Simulation summary

| formula | symmetry | case | method | remark | result | lab value |
|---|---|---|---|---|---|---|
| PtTe2 | P-3m1 | - | PBE+D3(BJ) | - | mean atomic volume 24.1 A^3/atom | volume 24.43 Å³/atom (diffraction) |
| Cr2WN3 | P-6m2 | - | PBEsol | - | mass per unit volume 10.49 g/cm^3; average nearest-neighbour interatomic distance 2.054 Å; lattice parameter along the a axis 2.752 Å; cell parameter along the c axis 7.959 Å; ⟨d_NN⟩ (Cr site, 6-fold coordination) 2.046 Å | - |
| InBSb2 | R3m | at 2 GPa | MACE-MPA-0 (machine-learned potential) | - | mean atomic volume 24.2 A^3/atom | - |
| Zr5Ge3 | P63/mcm | ε_[0001] = +1%, uniaxial | PBEsol | - | mean atomic volume 19.4 A^3/atom | - |
| MnCoPtNi | Pmmm | - | PBE | doubtful | ΔH_f -0.16 eV/atom | - |
| Ga2AlIn3N6 | P31m | - | revPBE+D3(BJ) | - | conduction-band effective mass 0.10 m_e | - |
| aluminum orthotantalate | I-4m2 | biaxially strained by -3% in the (001) plane, cell otherwise fixed | PBE0@PBE | - | theoretical lowest direct bandgap 4.960 eV | - |
| AlInScN3 | P3m1 | ε_[1-100] = -1.5%, uniaxial | LDA | - | lattice parameter along the a axis 3.068 Å; cell parameter along the c axis 7.572 Å; mass per unit volume 6.095 g/cm^3; average nearest-neighbour interatomic distance 2.128 Å; minimum distance from N to its nearest neighbors 2.059 Å; distance from N to its farthest first-shell neighbor 2.293 Å | - |
| LiH | Fm-3m | +0.8% uniaxial strain along [111] | PBEsol | without LO-TO splitting | highest-frequency Γ mode without LO–TO splitting 622 1/cm | unstrained LiH (Fm-3m): highest zone-centre phonon 592.4 cm⁻¹ |
| PtOS | P4/nmm | in the ZrOS lattice | PBEsol | - | lowest Γ-point phonon frequency excluding acoustic modes (imaginary reported as negative) -380.5 1/cm | - |
| Zr2Sr2O3Se3 | Pmmm | - | SevenNet-0 (machine-learned potential) | - | mean atomic volume 21.8 A^3/atom | - |
| zinc-blende ZnS | F-43m | +0.8% uniaxial strain along [001] | PET-OMAD-S (machine-learned potential) | - | strain energy E_s 0.239 meV atom⁻¹; uniaxial stress (tension positive) 0.477 GPa | - |
| TiGeSi | Fdd2 | ε_[010] = +0.5%, uniaxial | MACE-MPA-0 (machine-learned potential) | - | mean atomic volume 15.1 A^3/atom | - |
| La2Pt2GaAs | Imm2 | - | SevenNet-0 (machine-learned potential) | - | G_VRH 16.28 GPa; Young's modulus (Voigt–Reuss–Hill average) 46.17 GPa | - |
| TaBiC2 | P63mc | - | PBE+D3(BJ) | - | mean atomic volume 18.6 A^3/atom | - |
| NiCoSi4 | P4/mmm | under 3 GPa pressure | CHGNet 0.3.0 (machine-learned potential) | without LO-TO splitting | highest-frequency Γ mode without LO–TO splitting 250 1/cm | - |
| Nb2CGe | P63/mmc | in the Nb2CSn lattice | LAK | - | density of states within about 0.2 eV of the Fermi energy 0.428 states/eV per atom | - |
| Ti2NbHfO8 | Cm | -0.75% equibiaxial strain in (001) | PBE | - | strain energy E_s 1.535 meV atom⁻¹; average in-plane stress (tensile positive) -2.441 GPa | - |
| Mg2SrN2 | P4mm | ε_[100] = -0.5%, uniaxial | LDA | - | theoretical lowest direct bandgap 1.391 eV | - |
| B1 iron monoxide | - | ε_[111] = +4.5%, uniaxial | CHGNet 0.3.0 (machine-learned potential) | - | mean atomic volume 10.7 A^3/atom | unstrained FeO (Fm-3m): volume 10.12 Å³/atom (298 K, diffraction) |
| AgCl | Pm-3m | - | PW91 | doubtful: it includes the strain energy of another functional's geometry | E − E(Cmcm) 106.0 meV atom⁻¹ | - |
| MnCuO2 | P4/mmm | - | PBEsol | - | density of states within about 0.4 eV of the Fermi energy 0.344 states/eV per atom; maximum local spin moment 3.704 Bohr magnetons | MnCuO2 (triclinic low-temperature crednerite (C-1 setting), P-1): ordered moment 3.03 μB (for Mn, 4 K, neutron powder diffraction) |
| tetragonal BiOBr | P4/nmm | -0.75% uniaxial strain along [100] | HSE03 | - | theoretical bandgap 2.85 eV | unstrained BiOBr (P4/nmm): band gap 2.87 eV |
| ordered Ge0.4Si0.6O2 | C2 | +0.5% equibiaxial strain in (001) | PBE | - | lattice parameter along the a axis 10.61 Å; lattice parameter b 10.32 Å; cell parameter along the c axis 7.946 Å; mass per unit volume 1.945 g/cm^3; average nearest-neighbour interatomic distance 1.657 Å; minimum distance from Si to its nearest neighbors 1.621 Å | - |
| AlFeLa2O6 | P4/mmm | - | LDA | - | net magnetic moment μ 0.22 μ_B/atom | - |
| Al3NiRu2 | Pmmm | - | PBE | - | mean atomic volume 13.1 A^3/atom | - |
| TiFe2PbO6 | R3 | -0.5% equibiaxial strain in (0001) | PBEsol | - | net magnetic moment μ 0.00 μ_B/atom | - |
| Nb3Zr2C2N3 | Cm | - | PET-OMAD-S (machine-learned potential) | - | lowest Γ-point phonon frequency excluding acoustic modes (imaginary reported as negative) 132.2 1/cm | - |
| molybdenum(IV) selenide | - | nanosheet | r2SCAN+rVV10 | - | E_vac − E_CBM 3.85 eV | - |
| B8 magnesium telluride | - | - | PBEsol+D3 | - | G_VRH 24.52 GPa; Young's modulus (Voigt–Reuss–Hill average) 63.17 GPa; ΔE relative to the WZ phase -87.63 meV atom⁻¹ | - |
| TiHfPbSrO6 | Pmm2 | ε_[100] = -1.2%, uniaxial | PBEsol | - | lattice parameter along the a axis 5.551 Å; lattice parameter b 5.658 Å; cell parameter along the c axis 4.165 Å; mass per unit volume 7.834 g/cm^3; average nearest-neighbour interatomic distance 2.053 Å; minimum distance from Sr to its nearest neighbors 2.620 Å | - |
| Bi2TaScCl2 | P2/m | - | PBE+rVV10L | - | theoretical bandgap 0.00 eV | - |